Simulation summary

Compound	Symmetry	System	experiment	Functional	Remark	Result
CaZrPb2O6	F-43m	on the lattice of CaTiPb2O6	-	HSE	-	strong-absorption onset (α = 10 μm⁻¹) 5.093 eV; spectral reflectance at 589 nm 13.26 %; refractive index at 589 nm 2.146; 589 nm extinction coefficient 0.000; refractive index at 193 nm 2.438; 193 nm extinction coefficient 0.890
Ag3ZnTi4Zr4	I4mm	-	-	SevenNet-l3i5 (machine-learned potential)	-	C44 35.96 GPa; Poisson's ratio (Voigt–Reuss–Hill average) 0.385; vL (polycrystal) 4.543 km/s; aggregate shear-wave velocity VS 1.966 km/s; elastic Debye temperature θD 247.2 K
4H-GeC	-	-4.5% [0001] uniaxial strain	-	r²SCAN	-	min. optical phonon freq. at Γ (imag. as negative) 122.4 1/cm; mean high-frequency relative permittivity 7.426; zero-frequency electronic refractive index (directional average) 2.725; optical anisotropy Δn (ne − no) -0.073
YBr3	R-3	-	-	HSE12	-	average electron effective mass 1.66 m_0
PbIn3Ru2	Fmmm	-	-	r²SCAN	-	V/N 22 A^3/atom
WV4	R-3m	-	-	WC	-	calculated Eg 0.0 eV
triclinic WCuO4	-	+1.2% (001) biaxial strain	WCuO4 (triclinic cuproscheelite, P-1): a = 4.709, b = 5.845, c = 4.884 Å (powder x-ray diffraction, on the paper's own axes); unstrained WCuO4 (P-1): density = 7.5 g/cm³ (298 K)	r²SCAN	-	unit-cell parameter a 4.748 angstrom; lattice parameter b 4.955 angstrom; cell parameter along the c axis 5.814 angstrom; mass per unit volume 7.647 g/cc; mean NN distance 1.858 angstrom; minimum distance from W to its nearest neighbors 1.788 angstrom
Ag2RuO2F4	C2/m	-2% (010) biaxial strain	-	GGA-PBEsol	doubtful: it relaxed to a cell whose proportions differ from the given one's by over 8%	V/N 15 A^3/atom
gamma-PbGe4O9	-	+2.4% [100] uniaxial strain	-	GGA-PBEsol	-	total energy per atom referenced to zero strain 2.693 meV per atom; uniaxial tensile stress (negative in compression) 2.866 GPa
Sn4Ti2SrBaO12	I4mm	+1% (001) biaxial strain	-	HSE	-	calculated Eg 2.5 eV
Rb2GeClBr5	I4mm	+0.8% (001) biaxial strain	-	GGA-PBEsol	-	V/N 31 A^3/atom
Zr2SrBa3S4Te4	Amm2	-	-	HSE	-	calculated Eg 0.5 eV